compound & space group & case & theory & cell volume per atom [Å3/atom] & measured \\
\hline
MnFe5In4 & P4/mmm & - & DFT (PBEsol) & 14.5 & - \\
Nb6PdGa & R-3 & - & DFT (PBEsol) & 16.8 & - \\
CuPdCo$_6$ & Pmm2, orthorhombic & - & DFT (PBEsol) & 11.1 & - \\
ScBiO3 & Cc & - & DFT (PBEsol) & 13.5 & ScBiO3 (C2): volume 13.73 Å³/atom (diffraction) \\
Ga$_2$CaSr$_2$As$_4$ & C2/m, monoclinic & - & DFT (PBEsol) & 24.5 & - \\
Nb$_2$WGe$_2$Si$_4$ & C2/m, monoclinic & +1% strain applied along the [001] axis & DFT (PBEsol) & 14.7 & - \\
Al$_2$Ir$_3$Ta & P4/mmm, tetragonal & - & DFT (r2SCAN) & 14.2 & - \\
AgNi$_2$Sc$_3$ & P4/mmm, tetragonal & +2.4% equibiaxial strain in (100) & PET-OMAD-S (machine-learned potential) & 16.9 & - \\